First-principles data

With r²SCAN0, we obtain for monoclinic perovskite bismuth manganese trioxide (space group C2/c) a calculated band gap of 3.08 eV. In the lab, it shows a band gap of 0.9 eV (monoclinic distorted perovskite, powder, soft X-ray emission and absorption). With r2SCAN, we obtain for CaPF₇ (space group P1̄) (evaluated at temperature T = 300 K) a κph of 1.8 W/m·K, a phonon thermal conductivity of the isotopically pure crystal of 1.8 W/m·K, a lattice thermal conductivity including grain-boundary scattering (100 nm grains) of 1.6 W/m·K, a lattice contribution to the thermal diffusivity of 0.70 mm²/s and an anharmonic phonon linewidth as a percentage of phonon frequency (weighted by heat capacity) of 2.8. Calculations on an O atom occupying a N lattice site (O_N) in La₅Li₅Si₄N₁₂ (space group P4̄b2) (Wyckoff 8i, x = 0.03, y = 0.33, z = 0.81, growth conditions giving the defect its lowest formation energy) with r²SCAN with HSE06 band edges (remark: further charges may be stable) yield an energy of defect formation with the Fermi level at the gap centre of -0.30 eV. With r2SCAN, we obtain for amorphous Ti0.8Al0.2O1.9 on GaAs (remark: a learned potential made the glass; this method failed its lab check) an insulator density of 3.165 g/cm^3 and an ε∞ of the gate dielectric of 4.156.